{"compound": "Hf4Ge5Se5", "space_group": "No. 139", "method": "r²SCAN+rVV10", "shear modulus G [GPa]": 60, "modulus of elasticity [GPa]": 150}
{"compound": "ZrSb2", "space_group": "No. 129", "method": "r2SCAN", "calculated bandgap energy [eV]": 0.0}
{"compound": "W3MoSe8", "space_group": "P-6m2", "method": "r²SCAN+rVV10", "shear modulus G [GPa]": 37, "modulus of elasticity [GPa]": 90}
{"compound": "ordered MnTe0.0625Se0.9375", "space_group": "No. 217", "method": "HSE06", "enthalpy of formation [eV atom⁻¹]": -1.0}
{"compound": "MnRuOsSn", "space_group": "No. 216", "method": "r2SCAN", "atomic volume [Å3/atom]": 15}
{"compound": "SiC", "space_group": "Pnnm", "system": "neutral Si vacancy, Si-rich", "method": "r2SCAN", "defect formation enthalpy ΔHf [eV]": 7.1}
{"compound": "Ni3V2O8", "space_group": "No. 64", "lab value": "band gap = 2.29 eV (Kagome staircase, single crystal, 300 K, optical absorption), density = 4.86 g/cm³ (powder, X-ray density, X-ray and neutron diffraction)", "method": "HSE06", "calculated lowest direct bandgap [eV]": 4.15, "mass density [g/cm^3]": 4.85, "formation energy with respect to competing phases [meV/atom]": -18}
{"compound": "Sr2Ca2Be3(SO4)F12", "space_group": "P-4", "method": "a hybrid's calculation of manganese's light (HSE06 ΔSCF on r²SCAN+U's structure, scaled to measurement)", "luminescence energy of divalent manganese [eV]": 2.6}
{"compound": "Ir16Si9", "space_group": "No. 225", "method": "PBEsol", "shear modulus G [GPa]": 89, "modulus of elasticity [GPa]": 242}
{"compound": "LuMo(PO4)3", "space_group": "R3c", "method": "r2SCAN", "enthalpy of formation [eV atom⁻¹]": -2.5}
{"compound": "ordered Mg0.75Zn0.25O", "space_group": "No. 139", "method": "HSE06", "atomic volume [Å3/atom]": 9}
{"compound": "SrSn2O3", "space_group": "No. 73", "method": "HSE06", "atomic volume [Å3/atom]": 21}
{"compound": "KAgS (001)", "space_group": "No. 129", "method": "band alignment in G0W0 (on r²SCAN's bands)", "G₀W₀ ionisation potential (IP) [eV]": 3.15, "depth of the G0W0 quasiparticle conduction band edge below the vacuum level [eV]": 1.15}
{"compound": "ordered Mg0.5Zn0.5As", "space_group": "No. 12", "method": "r²SCAN+rVV10", "atomic volume [Å3/atom]": 20}
{"compound": "Mn11Ta4O21", "space_group": "No. 165", "method": "r²SCAN+U", "shear modulus G [GPa]": 51, "modulus of elasticity [GPa]": 139}
{"compound": "Ni5Pt3", "space_group": "Cmmm", "method": "r2SCAN", "enthalpy of formation [eV atom⁻¹]": -0.1}